With DFT (r2SCAN), we obtain for Nb$_{2}$Ta$_{2}$HfC$_{5}$ (010) (Cm) (8.9 Å film) a vacuum work function of 3.46 eV. With DFT-PBE, we obtain for Cd substituting for Ga in zinc-blende GaAs (F-43m) (1 in 16) a cell parameter a of 5.788 Å, a mean dopant–neighbour distance over the 4 closest atoms of 2.609 Å and a relative change in mean atomic volume of 1.067 %. Calculations on Pb incorporated on the Ag sublattice (PbAg) (site 5 of 5) in Sn$_{2}$HgAg$_{5}$ (Pm) (20% Pb) with r2SCAN+SOC yield a mean density of states in a window of roughly ±0.4 eV centred on E$_{F}$ of 0.353 states/eV per atom. Calculations on the (010) surface of Ta2O5 (Cmmm) (13.0 Å film) with WC yield an ionisation energy of 5.63 eV. Calculations on a neutral Ta-site vacancy (VTa) in MoTaS$_{4}$ (P-6m2) (24-atom cell, from the pure elements) with PBE+D3(BJ) yield a defect formation energy of 5.54 eV. Calculations on a 2D slab of MoSeS (Pm) (2 layers) with DFT-PBEsol (remark: doubtful) yield an ionisation energy of 5.07 eV. With DFT-PBEsol, we obtain for Mg$_{3}$NF$_{3}$ (Pm-3m) a cell parameter a of 4.215 Å. When Mg3NF3 (Pm-3m) is measured, a = 4.216 Å (diffraction). Calculations on a 2D slab of BiSbTe$_{3}$ with DFT-PBEsol (remark: doubtful) yield an EA of 3.88 eV.